Simulation summary

zinc-blende BSb was studied in r²SCANh, where its V/N equals 17.9 Å^3/atom.

Na7Co2O6 (C2/c) was studied in r²SCAN0, where its V/N equals 13.9 Å^3/atom. In the lab, it shows a volume of 14.47 Å³/atom (diffraction).

full-Heusler Pd2TiSn was studied in LAK, where its V/N equals 17.4 Å^3/atom.

Within revPBE, CsCeCdSe3 (Cmcm) is found to have a V/N of 36.8 Å^3/atom. Measurements on it find a volume of 32.91 Å³/atom (153 K, diffraction).

Rb4Ge(P2S6)2 (C2/c) was studied in vdW-DF3-opt2, where its V/N equals 26.3 Å^3/atom. When it is measured, the volume is 27.35 Å³/atom (293 K, diffraction).

Within HSEsol, LaCuOS (P4/nmm) is found to have a V/N of 16.4 Å^3/atom. In experiments on it, the volume is 17.00 Å³/atom (diffraction).

cubic Laves phase HoIr2 was studied in revPBE, where its V/N equals 18.2 Å^3/atom. Measurements on it find a volume of 17.51 Å³/atom (diffraction).

Within r²SCAN+D3, FeSi-type PtAl is found to have a V/N of 14.3 Å^3/atom.